Simulation summary

## HgGe2SnTe4 [Cmmm, orthorhombic]
LDA results
remark: doubtful: it includes the strain energy of another functional's geometry
formation energy: -0.10 eV atom⁻¹

## MnSrSb2 [P4/nmm, tetragonal], (001) in-plane biaxial strain of +1.5%
LDA results
maximum spin magnetic moment on a single atom: 3.577 μB
expt.: unstrained MnSrSb2 (orthorhombic Pnma): ordered moment = 4 μB (single crystal, for Mn, 80 K, single-crystal neutron diffraction)

## Ni3Ru5 [Cmmm, orthorhombic]
r2SCAN results
calculated band gap Eg: 0.00 eV

## CN2OSe2 [P212121]
r2SCAN+D3(BJ) results
maximum first-shell bond length around carbon: 1.165 Å

## Ru2NiAl [P4/mmm]
r2SCAN results
formation energy: -0.25 eV atom⁻¹

## IrTlS2 [P63/mmc, hexagonal]
LDA (VWN) results
calculated band gap Eg: 0.00 eV

## Ga2Pd9Ta [I4/mmm, tetragonal], I4/mmm atomic arrangement with 67% mixed pairs
PBEsol results
B0: 202 GPa

## PtFe2 [Fd-3m, cubic], uudd state
r2SCAN results
remark: doubtful
energy relative to the FM-initialized state: 486.4 meV per Fe atom

## In5N4P [I-4m2, tetragonal]
MACE-MPA-0 (machine-learned potential) results
remark: without LO-TO splitting
highest-frequency Γ mode without LO–TO splitting: 502 cm⁻¹

## AlNi6S2 [I4mm, tetragonal]
PET-OMat-S (machine-learned potential) results
B0: 142 GPa

## WV2Si6 [C222, orthorhombic], -1% axial strain in the [001] direction
MACE-MPA-0 (machine-learned potential) results
strain energy Es: 1.722 meV/atom
longitudinal stress in uniaxial tension (+) or compression (−): -4.333 GPa

## Zr7W6O30 [P3], on the lattice of Ti7W6O30
r2SCAN results
remark: doubtful: the result may have an error that comes from the set-up or the analysis
average first-shell bond length around the Zr site: 2.055 Å

## manganese aluminum boride MAB phase, (100) in-plane biaxial strain of -2.4%
optPBE-vdW results
density of states within about 0.2 eV of the Fermi energy: 0.545 states/eV per atom
spin polarization near the Fermi level: 8.99 %
maximum spin magnetic moment on a single atom: 0.223 μB
strain energy Es: 16.29 meV/atom
mean in-plane stress σ∥ (positive = tensile): -12.20 GPa
expt.: unstrained Mn2AlB2 (Cmmm): ordered moment = 0.71 μB (for Mn, 1.6 K, neutron powder diffraction)

## ilmenite-type magnesium metagermanate [R-3, rhombohedral]
rigid-ion Morse (force field) results
mean atomic volume: 9.9 Å3/atom
expt.: volume = 9.67 Å³/atom (diffraction)

## ZnLi2SiS2Te2 [C2, monoclinic]
HSE06 results
calculated band gap Eg: 2.71 eV

## GaBiO3 [R-3c, rhombohedral]
HSE06 results
calculated lowest direct bandgap: 3.645 eV

## hexagonal SnNi3
OFR2 results
density of states within about 0.2 eV of the Fermi energy: 0.621 states/eV per atom

## RuTa2Ge2 [P4/mbm, tetragonal]
HSE12 results
mean atomic volume: 15.7 Å3/atom

## tetradymite Bi2Te2S
r2SCAN+D3(BJ) results
calculated band gap Eg: 0.58 eV
expt.: band gap = 0.22 eV (polycrystal, from the Seebeck coefficient against temperature)

## KClF6 [R-3m, rhombohedral]
PBEsol results
remark: without LO-TO splitting
highest-frequency Γ mode without LO–TO splitting: 618 cm⁻¹

## Ru2BaSbP [I4mm, tetragonal]
PBEsol results
mean atomic volume: 21.6 Å3/atom

## Fe2AlB2 [Cmmm]
PBEsol results
lattice constant a: 2.895 Å
lattice parameter b: 11.00 Å
lattice parameter c: 2.795 Å
crystallographic density Dx: 5.983 g/cm3
average nearest-neighbour interatomic distance: 1.996 Å
smallest first-neighbour distance of boron: 1.743 Å
expt.: a = 2.923, b = 11.046, c = 2.875 Å (diffraction, on the paper's own axes)

## Co4LaSi [Cmmm, orthorhombic]
r2SCAN results
density of states within about 0.2 eV of the Fermi energy: 1.041 states/eV per atom
spin polarization near the Fermi level: -49.81 %
maximum spin magnetic moment on a single atom: 1.369 μB

## Zn2Au9 [C2/m, monoclinic]
MACE-MPA-0 (machine-learned potential) results
mean atomic volume: 17.5 Å3/atom